Computed values

| Crystal | Space group | System | measured | Method | Volume [Å³ per atom] |
|---|---|---|---|---|---|
| Sn4ZnSe5 | I4/mmm | - | - | DFT (PBEsol) | 25.2 |
| Sn5MgO6 | P4mm | +2.25% (001) biaxial strain | - | PET-OMAD-S+D3(BJ) (machine-learned potential) | 16.2 |
| 1T-PtS2 | - | - | volume 18.26 Å³/atom (diffraction) | r2SCAN+rVV10 | 18.7 |
| InGa2P3 | R3 | at 4.5 GPa | - | revPBE | 22.1 |